Computed values

Experiment gives MgGa2O4 (alloy, Fd-3m) a static permittivity of 9.4 (microwave Hakki-Coleman resonator). MgGa2O4 (Cmcm) was studied in DFT-r2SCAN, where its static dielectric constant equals 28.8.
Rb2TeCl6 (I4/m) was studied in DFT-r2SCAN, where its static dielectric constant equals 8.1.
Within DFT-r2SCAN, KInSiGeO6 (C2) is found to have a static dielectric constant of 7.4.
Within DFT-r2SCAN, RbAuICl (Cm) (cell parameters taken from KAuICl) is found to have a static dielectric constant of 3.5.
GaSiO3 (P-31m) ([0001], [11-20] shear strain component = +1.5%) was studied in DFT-r2SCAN, where its static dielectric constant equals 7.8.
Within DFT-PBEsol, Ba2SrPbSe4 (P2/m) is found to have a static dielectric constant of 19.8.
Sr3STe2 (C2/m) was studied in DFT-PBEsol, where its static dielectric constant equals 12.0.
RbLiCdO2 (P3m1) was studied in DFT-PBEsol (remark: doubtful), where its static dielectric constant equals 11.2.
Pb3ZnSTe3 (Amm2) was studied in DFT-PBEsol (remark: doubtful), where its static dielectric constant equals 42.5.
RbHS (I4/m) (on the lattice of CsHS) was studied in DFT-PBEsol, where its static dielectric constant equals 12.4.
Within DFT-r2SCAN, Rb2Mg2H4ClF (I4/mmm) is found to have a static dielectric constant of 12.8.
Within DFT-PBEsol, Na2InGaS4 (I-4) is found to have a static dielectric constant of 8.3.
BaLaNO (R3m) was studied in PBEsol+D4 (remark: doubtful), where its static dielectric constant equals 80.4.
Ba3Sc2S6 (I4/mmm) was studied in r²SCAN+D3(BJ), where its static dielectric constant equals 15.9.
Experiment gives BaO2 (I4/mmm) a static permittivity of 10.7 (298 K, at 2 MHz). Within DFT-r2SCAN, BaO2 (Cmcm) is found to have a static dielectric constant of 7.8.
KLaO2 (P63/mmc) was studied in DFT-PBEsol, where its static dielectric constant equals 17.9.
Ba4Y3LuO10 (Cm) (-2% isotropic strain within the (010) plane) was studied in DFT-PBEsol, where its static dielectric constant equals 17.5.
LaZrNbO6 (P312) was studied in DFT-PBEsol, where its static dielectric constant equals 30.5.
Within DFT-PBEsol, ZnCdSSe (Cm) (external pressure of 1.5 GPa) (remark: doubtful) is found to have a static dielectric constant of 9.7.
ScSeF (Cmcm) was studied in DFT-PBEsol, where its static dielectric constant equals 19.2.
CaNbSbO6 (Cm) was studied in DFT-PBEsol, where its static dielectric constant equals 13.8.
Rb2SeCl4I2 (I4/mmm) was studied in DFT-r2SCAN, where its static dielectric constant equals 11.3.
Experiment gives TiO2 (Pbca) a static permittivity of 78 (brookite). Within DFT-PBEsol, brookite (TiO2) is found to have a static dielectric constant of 64.3.
CsScTe2 (R-3m) was studied in DFT-PBEsol (remark: doubtful), where its static dielectric constant equals 16.4.